DFT results

tetragonal ordered Zr₀.₇₅Ti₀.₂₅O₂ (I4̄2m, #121), -0.75% biaxial strain in the (001) plane
functional: DFT (PBE)
lattice parameter along the a axis: 5.032 angstrom
length of lattice vector c: 10.61 angstrom
density ρ: 5.555 g cm⁻³
mean distance to the closest neighbouring atom: 1.981 angstrom
shortest center-to-vertex distance in the Ti coordination polyhedron: 1.855 angstrom
longest Ti bond length in the first coordination shell: 1.855 angstrom

monoclinic Cr₈CoMg₃O₁₆ (Cm, #8)
functional: PBE+U
lattice parameter along the a axis: 10.35 angstrom
b-axis lattice constant: 6.002 angstrom
length of lattice vector c: 10.35 angstrom
conventional unit-cell parameter β: 109.1 °

Fe3Co2 (Fmmm), -1% biaxial strain in the (100) plane
functional: DFT (PBEsol)
lattice parameter along the a axis: 2.821 angstrom
b-axis lattice constant: 3.908 angstrom
length of lattice vector c: 19.57 angstrom
density ρ: 8.786 g cm⁻³
mean distance to the closest neighbouring atom: 2.402 angstrom
shortest center-to-vertex distance in the Fe coordination polyhedron: 2.401 angstrom

hexagonal GaTi₆BSb (P6̄, #174), at 12 GPa
functional: DFT (PBE)
lattice parameter along the a axis: 6.833 angstrom
length of lattice vector c: 3.309 angstrom
density ρ: 6.075 g cm⁻³
mean distance to the closest neighbouring atom: 2.490 angstrom
shortest center-to-vertex distance in the Sb coordination polyhedron: 2.723 angstrom
longest Sb bond length in the first coordination shell: 2.733 angstrom

TiTaNb5Ru7 (Amm2)
functional: DFT (PBE)
lattice parameter along the a axis: 3.079 angstrom
b-axis lattice constant: 4.457 angstrom
length of lattice vector c: 32.33 angstrom
density ρ: 10.49 g cm⁻³
mean distance to the closest neighbouring atom: 2.661 angstrom

InBN2 (P3m1), at 4 GPa
functional: DFT (PBEsol)
lattice parameter along the a axis: 3.011 angstrom
length of lattice vector c: 5.173 angstrom
density ρ: 6.281 g cm⁻³
mean distance to the closest neighbouring atom: 1.693 angstrom
⟨d_NN⟩ (In site, 4-fold coordination): 2.066 angstrom

monoclinic ZnSiS₃ (Cc, #9), -1.5% uniaxial strain along [001]
functional: DFT (PBEsol)
lattice parameter along the a axis: 6.176 angstrom
b-axis lattice constant: 11.22 angstrom
length of lattice vector c: 5.966 angstrom
density ρ: 3.114 g cm⁻³
mean distance to the closest neighbouring atom: 2.136 angstrom
shortest center-to-vertex distance in the S coordination polyhedron: 2.048 angstrom

orthorhombic Ge₂N₂O (Cmc2₁, #36), -1.2% biaxial strain in the (100) plane
functional: DFT (PBE)
lattice parameter along the a axis: 9.509 angstrom
b-axis lattice constant: 5.779 angstrom
length of lattice vector c: 5.131 angstrom
density ρ: 4.459 g cm⁻³
mean distance to the closest neighbouring atom: 1.814 angstrom
shortest center-to-vertex distance in the O coordination polyhedron: 1.793 angstrom
experiment: Ge2N2O (Cmc21): a = 9.312, b = 5.755, c = 5.105 Å (diffraction, on the paper's own axes)